Calculations on cubic perovskite KMgF3 (Pm-3m) with PBE yield a static permittivity of 6.9. In the lab, KMgF3 (Pm-3m) shows a static permittivity of 5.39 (single crystal, infrared reflectivity at room temperature).
Calculations on BaAlGeH (P3m1) (-2.25% uniaxial strain along [0001], other dimensions held) with PBEsol (remark: doubtful) yield a static permittivity of 20.5.
With r2SCAN, we obtain for C (Fd-3m) (-1.5% uniaxial strain along [110]) a static permittivity of 5.8. In the lab, C (diamond, Fd-3m) shows a static permittivity of 5.5 (undoped).
With PBE, we obtain for YSc2InN4 (P2/m, no. 10) (uniaxially strained by -1% along [001]) (remark: doubtful) a static permittivity of 56.5.
Calculations on NaCl-type TlBr with r2SCAN yield a static permittivity of 17.4. As measured, TlBr (cubic, Pm-3m) has a static permittivity of 29.8 (298 K).
Calculations on Li2S (Fm-3m, no. 225) (with the lattice vectors of Li2Se) with PBE yield a static permittivity of 11.0.
With PBEsol, we obtain for GaAl3N4 (Pm) (+2.25% biaxial strain in the (001) plane) a static permittivity of 9.4.
Calculations on rock salt LiCl (Fm-3m, no. 225) (biaxial ε∥ = +1.5%, (110) plane) with PBEsol yield a static permittivity of 12.6. Experimentally, unstrained LiCl (NaCl type, Fm-3m) has a static permittivity of 11.05.